Calculated properties

TiNi in #11 by HSE06 => theoretical band gap 0.00 eV [experimental value: band gap = 0 eV (martensite, metallic, no gap)]
Na3AgAl2B2S8 in C2 by r2SCAN => formation energy -1.00 eV per atom
Sn4GaMg3 in #47, neutral tin on the gallium site, 32-atom supercell by HSE06 => density of states within about 0.4 eV of the Fermi level 0.402 states/eV per atom
YSc3Cu4 in P4/mmm, neutral Y-on-Sc antisite (site 1 of 3), 32-atom cell, from the pure elements by r²SCAN+SOC => formation energy 0.30 eV
TiNbCN in P-6m2, P substituting for C (next to 5 Nb), 16.7% P by r2SCAN => density of states within about 0.4 eV of the Fermi level 0.460 states/eV per atom
SnCdSeTe in #160, neutral tellurium vacancy, 28-atom supercell by rev-vdW-DF2 => mean outward shift of the defect site's first shell of neighbours 0.691 Å, largest shift of a host atom 0.713 Å
Cu3NiPt(010) surface in #44, slab thickness = 5.3 Å by HSE06 => density of states within about 0.2 eV of the Fermi level 0.314 states/eV per atom, spin polarisation near the Fermi level -4.83 %, largest spin moment on one atom 1.010 μB
CuP2 (copper diphosphide) in #14, neutral hydrogen in an interstitial position, 24-atom supercell by r2SCAN => theoretical widest gap near the Fermi level 0.333 eV, theoretical gap between filled and empty levels 0.000 eV [experimental value: undoped CuP2 (P21/c): band gap = 1.55 eV (optical absorption edge at room temperature)]